First-principles data

Q: What does PBE give for orthorhombic Bi₂GeS₂Te₂ in #44?
A: The energy of formation is -0.1 eV per atom.

Q: What does LDA give for tetragonal BrI₂K₃ in #123?
A: The energy of formation is -1.9 eV per atom.

Q: What does r2SCAN give for orthorhombic Cd₂Mg₃Te₈Zn₃ in #35?
A: The energy of formation is -0.7 eV per atom.

Task: estimate the WC result for orthorhombic FeHSe₂ in #63 (remark: doubtful: it includes the strain energy of another functional's geometry).
Answer: energy of formation 0.0 eV per atom

Q: What does r2SCAN+rVV10 give for monoclinic GeLi₄Se₆Si in #8 (remark: doubtful: it includes the strain energy of another functional's geometry)?
A: The energy of formation is -0.9 eV per atom.

Task: estimate the AM05 result for Co7Ge2Si2 in P3m1 (remark: doubtful: it includes the strain energy of another functional's geometry).
Answer: energy of formation -0.3 eV per atom

Task: estimate the BLYP result for NaLiTa2Se6 in R32.
Answer: energy of formation -0.8 eV per atom

Q: What does PBE give for rhombohedral S₃SnZr in #160 (remark: doubtful: it includes the strain energy of another functional's geometry)?
A: The energy of formation is -1.0 eV per atom.

Task: estimate the r2SCAN result for monoclinic LuO₈ScTa₂ in #3.
Answer: energy of formation -3.6 eV per atom

Task: estimate the PBEsol result for trigonal CuMg₃O₆Zn₂ in #156.
Answer: energy of formation -1.9 eV per atom

Task: estimate the LDA result for tetragonal HfO₆Sr₂Ti in #123.
Answer: energy of formation -3.7 eV per atom

Task: estimate the MACE-MPA-0 (machine-learned potential) result for cubic CuGaNiPt in #216.
Answer: energy of formation -0.4 eV per atom

Q: What does PBE give for rhombohedral FeO₃Sc in #148?
A: The energy of formation is -2.3 eV per atom.

Q: What does PBEsol give for tetragonal La₂NiO₆Sc in #123?
A: The energy of formation is -2.9 eV per atom.

Task: estimate the PBE result for orthorhombic S₃Se₂Sn₅ in #44.
Answer: energy of formation -0.4 eV per atom

Task: estimate the PBE result for zinc-blende SiGe in F-43m.
Answer: energy of formation 0.0 eV per atom

Task: estimate the optB88-vdW result for tetragonal Co₅NiTi₄ in #123 (remark: doubtful: it includes the strain energy of another functional's geometry).
Answer: energy of formation -0.3 eV per atom

In the lab, PtSb (P63/mmc) shows a formation enthalpy of -105 kJ/mol, or -0.545 eV/atom (298.15 K, direct synthesis calorimetry).
Task: estimate the PBEsol result for cubic PtSb in #225.
Answer: energy of formation -0.3 eV per atom

Task: estimate the LDA result for tetragonal HfO₆Sr₂Zr in #127 (remark: doubtful: it includes the strain energy of another functional's geometry).
Answer: energy of formation -3.9 eV per atom

Q: What does PBEsol give for MnP-type AsMo in #62 (remark: doubtful: it includes the strain energy of another functional's geometry)?
A: The energy of formation is -0.3 eV per atom.

Task: estimate the PBE result for Sc2GaN3 in C2/m.
Answer: energy of formation -1.2 eV per atom

Task: estimate the PET-OMat-S (machine-learned potential) result for tetragonal Mg₃Pb₃S₂Se₄ in #99.
Answer: energy of formation -0.8 eV per atom

Task: estimate the LDA result for Sn3ReS8 in P-6m2 (remark: doubtful: it includes the strain energy of another functional's geometry).
Answer: energy of formation -0.2 eV per atom

Task: estimate the PBEsol result for orthorhombic O₁₀Ti₅V in #38.
Answer: energy of formation -2.9 eV per atom

Q: What does SevenNet-0 (machine-learned potential) give for tetragonal O₆PbRu₂Sr in #123?
A: The energy of formation is -1.4 eV per atom.

Q: What does LDA give for tetragonal Al₂KZn₂ in #139?
A: The energy of formation is 0.1 eV per atom.

Task: estimate the PET-MAD-S 1.6 (machine-learned potential) result for LaSc2S4Br in P4/mmm.
Answer: energy of formation -2.2 eV per atom

Task: estimate the rSCAN result for Mn6SiSnC2 in P4/mmm (remark: doubtful: it includes the strain energy of another functional's geometry).
Answer: energy of formation 0.1 eV per atom

Task: estimate the LDA result for HfZrCl6 in P312.
Answer: energy of formation -2.2 eV per atom

Task: estimate the PBE result for Ge2InGa3S8 in C222.
Answer: energy of formation -0.3 eV per atom

In the lab, O5Ta2 (phase not stated) shows a formation enthalpy of -2090.9 kJ/mol (298 K).
Q: What does BLYP give for orthorhombic O₅Ta₂ in #59?
A: The energy of formation is -3.1 eV per atom.

Q: What does PBEsol give for trigonal S₃Se₃Sn₂Ti in #156 (remark: doubtful: it includes the strain energy of another functional's geometry)?
A: The energy of formation is -0.6 eV per atom.